{"formula": "CrRhAs", "sg": "P6̄2m, hexagonal", "case": "ferromagnetic alignment", "xc": "DFT (PBEsol)", "lattice constant a [Å]": 6.395, "lattice constant c [Å]": 3.677, "density [g/cm³]": 8.792, "mean distance to the nearest neighbour [Å]": 2.488, "experimental value": "CrRhAs (P-62m): a = 6.384, c = 3.718 Å (diffraction)"}
{"formula": "GdYO4", "sg": "C2/m", "case": "C2/m order with 64% unlike pairs", "xc": "r2SCAN meta-GGA", "hole mass (harmonic mean over directions) [m_e]": 1.591, "largest spin moment on one atom [μB]": 6.748}
{"formula": "NaAs₃O₄Br₂", "sg": "Amm2, orthorhombic", "xc": "DD-RSH-CAM+SOC", "computed band gap [eV]": 2.46}
{"formula": "Al₃Te₂Se₂", "sg": "C2/m, monoclinic", "xc": "DFT (PBEsol)", "volume [Å³ per atom]": 23.0}
{"formula": "cadmium cyanamide", "sg": "R3̄m, rhombohedral", "xc": "HSE03", "computed band gap [eV]": 3.38}
{"formula": "Nb₂V₃Mo", "sg": "R3̄m, rhombohedral", "case": "(0001) in-plane biaxial strain of -3%", "xc": "DFT (PBEsol)", "energy relative to the unstrained cell [meV/atom]": 25.05, "mean in-plane stress, positive in tension [GPa]": -8.985}
{"formula": "Z-phase TaCrN", "xc": "LAK", "formation energy [eV per atom]": -0.66}
{"formula": "Nb₆Cu₇", "sg": "R3̄m, rhombohedral", "xc": "HSE06 hybrid DFT", "elastic constant C33 [GPa]": 281.1, "elastic constant C44 [GPa]": 64.84, "Poisson's ratio (Hill average)": 0.325, "longitudinal speed of sound in a polycrystal [km/s]": 5.388, "transverse speed of sound in a polycrystal [km/s]": 2.746, "elastic Debye temperature [K]": 374.9}